DFT (r2SCAN) predicts that Sn2IrCa [Cmcm] has an atomic volume of 22.2 Å³ per atom.
DFT (r2SCAN) predicts that NiAs-type TiAs [P63/mmc] has an atomic volume of 17.7 Å³ per atom.
DFT (r2SCAN) gives Zr2GaAsTe2 [P-4m2] an atomic volume of 23.7 Å³ per atom.
r²SCAN+rVV10 predicts that NbOF3 [Imm2] has an atomic volume of 12.8 Å³ per atom.
r²SCAN+rVV10 predicts that PdNb8 [Fmmm] has an atomic volume of 17.5 Å³ per atom.
DFT (r2SCAN) gives FeLi4O5 [I4/m] an atomic volume of 8.2 Å³ per atom.
DFT-PBEsol gives CdTh2Te [Fm-3m] an atomic volume of 27.4 Å³ per atom.
DFT (r2SCAN) predicts that BeSrF4 [Pnma] has an atomic volume of 12.1 Å³ per atom.
HSE06+D3 gives TaKTe2 [P63/mmc] an atomic volume of 25.8 Å³ per atom.
DFT-PBEsol gives Ga10Tl2Cu3 [I4/mmm] an atomic volume of 18.2 Å³ per atom.
DFT (r2SCAN) predicts that Bi2Zr [I4/mcm] has an atomic volume of 26.7 Å³ per atom.
DFT (r2SCAN) predicts that InPd2Tb2 [P4/mbm] has an atomic volume of 22.0 Å³ per atom.
DFT (r2SCAN) gives CuLiO [P63/mmc] an atomic volume of 11.5 Å³ per atom. In the lab, CuLiO (I4/mmm) shows a volume of 11.50 Å³/atom (diffraction).
DFT-PBEsol predicts that CsIn2SnGe3Te2 [Amm2] has an atomic volume of 32.4 Å³ per atom.
DFT-PBE predicts that K2ICl3 [R-3m] has an atomic volume of 38.7 Å³ per atom.
DFT (r2SCAN) gives LiGeON [Pnma] an atomic volume of 11.0 Å³ per atom.
DFT (r2SCAN) predicts that HfNa2F6 [P42/mnm] has an atomic volume of 14.5 Å³ per atom.
DFT (r2SCAN) gives ReNb3Cs2O12 [R3] an atomic volume of 16.0 Å³ per atom.
DFT (r2SCAN) predicts that ScCuOS [P4/nmm] has an atomic volume of 13.6 Å³ per atom.
DFT (r2SCAN) predicts that Pb2TlSe2Cl [I4/mmm] has an atomic volume of 30.9 Å³ per atom.
r²SCAN+rVV10 gives K2O2 [C2/m] an atomic volume of 18.4 Å³ per atom. In the lab, K2O2 (Cmce) shows a volume of 19.10 Å³/atom (diffraction).
rev-vdW-DF2 predicts that PbGe2Br3Cl3 [P31m] has an atomic volume of 28.8 Å³ per atom.
DFT (r2SCAN) predicts that Na2ThTi3O9 [P-3c1] has an atomic volume of 11.3 Å³ per atom.
r²SCAN+rVV10 gives NaSbTe2 [Cc] an atomic volume of 32.5 Å³ per atom.